Computed values

At the GGA-PBEsol level, SrBiF6 (strontium bismuth fluoride) in R-3m, rhombohedral (at 8 GPa) shows a V/N of 13.4 Å³ per atom. At the GGA-PBEsol level, PbCd4S5 (lead cadmium sulfide) in I4/mmm, tetragonal shows a V/N of 21.0 Å³ per atom. At the r²SCAN level, Y2Nb3VGe4 (yttrium niobium vanadium germanide) in C222, orthorhombic shows a V/N of 19.0 Å³ per atom. According to HSE06+D3, SiSeS in Pm has a V/N of 28.2 Å³ per atom. According to HSE, Cu2TiN2 (copper titanium nitride) in P-3m1, trigonal has a V/N of 10.2 Å³ per atom. According to r²SCAN, GdRu2Si2 (gadolinium ruthenium silicide) in I4/mmm, tetragonal has a V/N of 16.7 Å³ per atom. At the GGA-PBEsol level, the Ta-Au-Cu compound TaAuCu in P4/nmm, tetragonal shows a V/N of 15.6 Å³ per atom. According to LDA, the Rh-Pt-Ag-Al compound RhPtAgAl in F-43m, cubic (at 15 GPa) has a V/N of 13.7 Å³ per atom. According to HSE06+D3, alpha-V2O5 in Pmmn, orthorhombic has a V/N of 13.0 Å³ per atom. Experiment gives V2O5 (Pmmn) a volume of 12.65 Å³/atom (diffraction). According to GGA-PBEsol, AuTaBr6 (gold tantalum bromide) in R-3, rhombohedral has a V/N of 27.5 Å³ per atom. According to MACE-MPA-0 (machine-learned potential), LiMnBiO (lithium manganese bismuth oxide) in Pmma, orthorhombic has a V/N of 18.6 Å³ per atom. At the LAK level, α-TeO2 in P41212 shows a V/N of 15.5 Å³ per atom. Measurements on it find a volume of 14.66 Å³/atom (diffraction).